Simulation summary

B1 LiBr was studied in PET-OMat-S (machine-learned potential) (remark: without LO-TO splitting), where its maximum zone-center phonon frequency (no LO-TO splitting) equals 144 cm-1. When LiBr (Fm-3m) is measured, the highest zone-centre phonon is 171 cm⁻¹ (film, 295 K, far-infrared transmission minimum).